When Sb₂GaAs₃ (Imm2, orthorhombic) is calculated with vdW-DF2 (remark: doubtful: it includes the strain energy of another functional's geometry), the formation energy is 0.24 eV/atom.

We ran PBEsol on Cs₂ClBr (Fm3̄m, cubic) and found that its formation energy is -1.94 eV/atom.

We ran SevenNet-l3i5 (machine-learned potential) on La3AlO6 (R32) and found that its formation energy is -3.25 eV/atom.

We ran LDA on Sn3Zr3C4Ge2 (P3m1) (remark: doubtful: it includes the strain energy of another functional's geometry) and found that its formation energy is 0.25 eV/atom.

We ran LDA on Ge₂BiGaTe₅ (P3m1, trigonal) (remark: doubtful: it includes the strain energy of another functional's geometry) and found that its formation energy is -0.12 eV/atom.

We ran r2SCAN+D3(BJ) on PbSrBr₄ (P4/nmm, tetragonal) and found that its formation energy is -1.76 eV/atom.

When Zr4CdAlC2 (P-6m2) is calculated with PET-OMAD-S (machine-learned potential), the formation energy is -0.67 eV/atom.

When Sn2TiS6 (C2/m) is calculated with LDA (remark: doubtful: it includes the strain energy of another functional's geometry), the formation energy is -0.75 eV/atom.

We ran PBE+D4 on Zn₄CdS₅ (I4̄m2, tetragonal) (remark: doubtful: it includes the strain energy of another functional's geometry) and found that its formation energy is -0.85 eV/atom.

When Eu₂Lu₃Si₃ (P6₃/mcm, hexagonal) is calculated with PBE+U, the formation energy is -0.44 eV/atom.

We ran PBE on Mo₂WTaP₄ (Pmm2, orthorhombic) and found that its formation energy is -0.67 eV/atom.

We ran PET-OMat-S (machine-learned potential) on PtZrSi (F4̄3m, cubic) and found that its formation energy is -1.03 eV/atom.

We ran rev-vdW-DF2 on B2NSb (P-6m2) and found that its formation energy is 1.54 eV/atom.

We ran MACE-MPA-0+D3(BJ) (machine-learned potential) on Al₂NP (P6̄m2, hexagonal) and found that its formation energy is -0.10 eV/atom.

When AgKH₂O₂ (Amm2, orthorhombic) is calculated with WC (remark: doubtful: it includes the strain energy of another functional's geometry), the formation energy is -0.88 eV/atom.

When NbRh (Pmma) is calculated with PET-OMAD-S (machine-learned potential), the formation energy is -0.41 eV/atom.

We ran PBEsol on SiSn (F-43m) and found that its formation energy is 0.14 eV/atom.

We ran LDA on GaInSe₂ (R3m, rhombohedral) and found that its formation energy is -0.51 eV/atom.

We ran AM05 on cubic Si₃N₄ (remark: doubtful: it includes the strain energy of another functional's geometry) and found that its formation energy is -1.08 eV/atom. In the lab, Si3N4 (Fd-3m) shows a formation enthalpy of -776 kJ/mol, or -1.149 eV/atom (powder, oxide melt drop solution calorimetry).

When TiKOS (Pmm2, orthorhombic) is calculated with PBE, the formation energy is -1.66 eV/atom.

When Al₈EuBa (Cmmm, orthorhombic) is calculated with PBE, the formation energy is -0.26 eV/atom.

We ran LDA on ReMoS₄ (P6̄m2, hexagonal) (remark: doubtful: it includes the strain energy of another functional's geometry) and found that its formation energy is -0.77 eV/atom.

We ran PBEsol on NiMgO₂ (R3̄m, rhombohedral) and found that its formation energy is -1.72 eV/atom.

When NaTlF4 (R-3m) is calculated with PBE, the formation energy is -2.25 eV/atom.